Simulation summary

When Ru substituting for Fe in Mg2Fe3P in R-3m (1 in 12) is calculated with DFT-r2SCAN (remark: not the ground state), the a is 4.987 angstrom, the cell length c is 11.36 angstrom, the average distance from the impurity site to the 12 nearest atoms is 2.666 angstrom and the volumetric strain based on volume per atom is 1.444 %.

We ran DFT-PBEsol on In4Hf2SnO12 in P1 (remark: doubtful) and found that its direction-averaged hole mass mh (harmonic mean) is 2.595 m0.

We ran DFT-r2SCAN on WC-type ZrSe in P-6m2 and found that its average volume per atom is 20 Å³ per atom.

When CaMg5Cu2 in Immm is calculated with DFT-PBEsol (remark: without LO-TO splitting), the highest optical phonon frequency at Γ is 286 1/cm.

We ran r2SCAN+D3(BJ) on a sheet of WSnS4 in C2/m (2 layers) and found that its mean nearest-neighbor separation is 2.443 angstrom, its distance between the outermost atomic planes is 9.064 angstrom and its average layer spacing d_avg is 5.982 angstrom.

When tin at the zirconium position in a sheet of Hf3Zr2Se10 (site fraction 1/4) is calculated with DFT-HSE06, the CBM depth below vacuum is 5.4 eV.

We ran DFT-r2SCAN on the (010) surface of FeIr3Zn2 in Cmmm (d_slab = 12.7 Å) and found that its magnetic moment per atom is 0.7 μ_B/atom.

When Zr3Ti3Sn2Pb in P-62m is calculated with PBEsol+DMFT, the max. long-lived d moment (PM state) is 0.186 μB, the maximum equal-time d-shell moment is 1.678 μB and the mass enhancement factor is 1.165.

When vanadium at the aluminum position (4-fold site) in rhombohedral Al4C3 in R-3m (site fraction 1/36) is calculated with DFT-r2SCAN, the net spin magnetic moment per cell is 2 μB and the maximum local spin moment is 1.391 μB.

When Zn substituting for Ag in Au3AgSn3 in R-3 (1 in 4) is calculated with DFT-PBEsol, the substitution energy E_sub is 0.0 eV.

We ran DFT-HSE06 on the (110) surface of V9Mo2 in C2/m (7.9 Å film) and found that its density of states within about 0.2 eV of the Fermi energy is 0.787 states/eV per atom.

We ran DFT (LDA) on Ru3AuAl4 in Pmmm and found that its density of states within about 0.4 eV of the Fermi energy is 0.294 states/eV per atom.

When germanium at the aluminum position (site 1 of 3) in WAl5 in P6_322 (site fraction 1/40) is calculated with DFT-PBEsol, the substitution energy E_sub is 0.7 eV.

When the (110) surface of PtCu2Al in F-43m (d_slab = 6.3 Å) is calculated with DFT-HSE06, the theoretical electronic band gap is 0.0 eV.

When a (001)-oriented film of PtNi2 (≈11 Å thick, Ni → Co substitution at the outermost Ni sites) is calculated with DFT-r2SCAN, the work function is 5.1 eV.

When the (110) surface of ZnV2O6 in Amm2 (5.6 Å film) is calculated with DFT-HSE06, the theoretical minimum direct band gap is 3.537 eV. Experimentally, bulk ZnV2O6 (C2/m) has a smallest direct gap of 2.6 eV (powder, diffuse reflectance).

We ran AM05 on the (11-20) surface of ScIn3GaN5 in R3m (3.4 Å film) and found that its ionization energy is 4.5 eV.

We ran DFT-r2SCAN on Zr2O in P312 and found that its density of states within about 0.4 eV of the Fermi energy is 0.408 states/eV per atom.

When titanium at the niobium position in Nb3Sb2Te5 in I-43m (site fraction 1/12) is calculated with DFT-HSE06 (remark: doubtful: the cell isn't fully relaxed), the theoretical largest energy gap near the Fermi level is 1.086 eV and the theoretical occupied-unoccupied gap is 0.000 eV.

When the (11-20) surface of SrCuBi in P-6m2 (d_slab = 9.1 Å) is calculated with DFT-r2SCAN (remark: doubtful: the gap is so narrow that the bands may be crossed or inverted), the theoretical electronic band gap is 0.1 eV.

When the (010) surface of ZrAgAl in Cmcm (d_slab = 8.0 Å) is calculated with PET-OMAD-S (machine-learned potential), the surface energy σ is 1.5 J/m².

We ran WC on the (110) surface of V2MoAu in P4/mmm (d_slab = 11.0 Å) (remark: doubtful: it includes the strain energy of another functional's geometry) and found that its surface energy σ is 2.2 J/m².

We ran DFT-PBEsol on lead at the antimony position in SrPdSb in P6_3/mmc (site fraction 1/8) and found that its density of states within about 0.4 eV of the Fermi energy is 0.673 states/eV per atom.

When the (010) surface of MgCd3S2Te2 in Cm (d_slab = 4.3 Å) is calculated with DFT-r2SCAN, the theoretical electronic band gap is 2.8 eV.

We ran DFT-PBEsol on NaHfZr2O6 in Cm (remark: doubtful: the cell and its end members may not have kept one structure) and found that its alloy formation enthalpy from the Cm parent compounds NaZr3O6 and NaHf3O6 is -8.702 meV atom⁻¹.

When the (001) surface of LaZr8 in I4/mmm (d_slab = 9.0 Å) is calculated with DFT-HSE06 (remark: doubtful: it includes the strain energy of another functional's geometry), the surface energy σ is 1.3 J/m².

When the (001) surface of Ba2AuSe in Cmcm (d_slab = 11.8 Å) is calculated with DFT-HSE06, the density of states within about 0.2 eV of the Fermi energy is 0.530 states/eV per atom.

When selenium at the phosphorus position in HfZrAsP in P6_3mc (site fraction 1/8) is calculated with DFT-PBEsol, the density of states within about 0.4 eV of the Fermi energy is 0.272 states/eV per atom.

We ran HSE12s on PdAu3Cu2Sn8 in Pm and found that its theoretical electronic band gap is 0.0 eV.

We ran DFT (LDA) on InGaSe2 in P3m1 and found that its theoretical minimum direct band gap is 0.262 eV.

We ran DFT-PBEsol on the (100) surface of MoPtNi2 in I4/mmm (d_slab = 5.6 Å) and found that its density of states within about 0.2 eV of the Fermi energy is 1.166 states/eV per atom.

We ran DFT-r2SCAN on YLuLa6O2 in Pmma and found that its average volume per atom is 28 Å³ per atom.